DFT results

compound, space group, case, functional, remark, result, experiment
InCa2(201), No. 62, -, PBEsol, -, surface energy γ 0.7 J/m^2, -
LiZnI3, Cmc21, (041) surface, r2SCAN+rVV10, perhaps lowered by a distortion, surface energy γ 0.2 J/m^2, -
Heusler SnAg2Li(110), -, -, RPBE, -, RPBE adsorption energy of O 0.70 eV; ΔE_CO* (RPBE) -0.28 eV; ΔE(*O) − ΔE(*CO) (GGA-RPBE) 0.98 eV, -
TiHf16Zn15O48, No. 1, -, r2SCAN, -, formation energy from the elements -2.9 eV per atom, -
AgSb2Te3Cl, P21/m, -, r2SCAN+rVV10, -, magnetic moment per atom 0.0 Bohr magnetons per atom, -
CdCa7Ge16O40, No. 1, -, HSE06, -, magnetic moment per atom 0.0 Bohr magnetons per atom, -
Pt4Fe, No. 87, -, r2SCAN, -, K0 247 GPa, -
Fe9Al15O32, C2/m, -, r2SCAN, -, formation energy from the elements -2.7 eV per atom, -
MgPd6Sb, Fm-3m, "(100) surface, slab: large", RPBE, -, RPBE adsorption energy of C 1.65 eV, -
ZnAlAsS, Pmn21, -, r2SCAN+rVV10, -, crystallographic density Dx 3.94 g/cm3; cohesive energy Ec 3.67 eV per atom, -
CaMn2O4, Pbcm, -, "r2SCAN, with HSE06's ε∞", -, ω_max(Γ) with LO–TO splitting 786 cm^-1, -
In28Ga3SbO48, P-1, -, r2SCAN, -, magnetic moment per atom 0.0 Bohr magnetons per atom, -
Al9Ni2Sr(10-10), No. 191, no spin, r2SCAN, -, work function Φ 3.6 eV, -
cubic CdO2, No. 205, -, HSE06, -, calculated band-gap energy 3.1 eV, -
Tb3GeSe2, No. 71, -, r2SCAN, -, formation energy from the elements -1.8 eV per atom, -
Li2TiTeO6, Pnn2, -, HSE06, -, calculated smallest direct gap 4.25 eV, band gap 3.67 eV
Y2FeC2, C2/m, -, "r2SCAN+rVV10, for its lowest face", -, surface energy γ 1.40 J/m^2; work function 2.57 eV, -
Ca2Ni3Si5, Ibam, "(021) surface, no spin", r2SCAN, -, surface energy γ 1.3 J/m^2, -
BaKAsO4(001), No. 62, -, r2SCAN+rVV10, -, surface energy γ 0.7 J/m^2, -
InAsTe3, P21/c, -, r2SCAN, -, crystallographic density Dx 5.24 g/cm3; ΔE vs. competing phases 128 meV atom⁻¹; cohesive energy Ec 2.51 eV per atom, -
SnZnMgO4, No. 74, -, HSE06, or more, HSE06 minimum direct CB1–CB2 splitting near the CBM 3 eV, -
PrAsO3, No. 11, -, r2SCAN, -, electronic dielectric permittivity εel (r2SCAN meta-GGA) 4.57, -
KSn(SO4)F, P-1, -, HSE06, -, formation energy from the elements -1.8 eV per atom, -
Th5Tc3, P63/mcm, -, "r2SCAN+rVV10, harmonic", -, "r2SCAN wavenumber of the lowest Γ-point optical phonon (negative when imaginary) -45 cm^-1; highest Γ-point phonon frequency without LO-TO splitting (r2SCAN) 147 cm^-1; lowest r2SCAN phonon frequency at zone-boundary points q = G/2 (negative if imaginary) -46 cm^-1; largest-magnitude imaginary frequency in the r2SCAN phonon spectrum (shown as negative, 0 if none) -46 cm^-1; upper limit of the r2SCAN phonon spectrum 152 cm^-1", -